First-principles data

We ran PBEsol on the (101) tetragonal PtS surface (15.1 Å film) and found that its valence band maximum below the vacuum level is 5.41 eV.
We ran PBEsol on a two-dimensional structure of In₆Ga₂Se₃S₅ (remark: doubtful) and found that its valence band maximum below the vacuum level is 6.26 eV.
When the (11-20) surface of Sn5SSe4 in R-3m (6.3 Å film) is calculated with LDA (remark: doubtful: it includes the strain energy of another functional's geometry), the surface energy σ is 0.67 J/m².
We ran PBEsol on a neutral Ni vacancy in Be4NiSi in F-43m (24-atom cell) and found that its density of states within about 0.4 eV of the Fermi energy is 0.229 states/eV per atom.
We ran PBE on Si_P in luzonite-type InGa₃P₄ in P4̄3m (12.5% Si) and found that its lattice parameter a is 5.636 Å, its mean dopant–neighbour distance over the 4 closest atoms is 2.446 Å and its lattice volume change on a per-atom basis is 0.993 %.
When the (10-10) surface of AuAgSn2 in P-3m1 (14.9 Å film) is calculated with PBEsol, the calculated band-gap energy is 0.00 eV.
When a neutral O vacancy in GdH3O3 in P63/m (28-atom cell) is calculated with HSE06, the calculated largest E_g near the Fermi energy is 4.911 eV, the calculated energy gap between occupied and unoccupied states is 4.911 eV, the total magnetic moment per cell is 28 Bohr magnetons and the maximum local spin moment is 6.854 Bohr magnetons.
We ran PBE on tetragonal Co₂FeAl in P4/mmm and found that its density of states within about 0.4 eV of the Fermi energy is 0.440 states/eV per atom, its spin polarisation near the Fermi level is -7.39 % and its maximum local spin moment is 2.805 Bohr magnetons. Experimentally, CoFe0.5Al0.5 (Pm-3m) has an ordered moment of 2.68 μB (film, 10 nm, for Fe, 300 K, XMCD sum rules).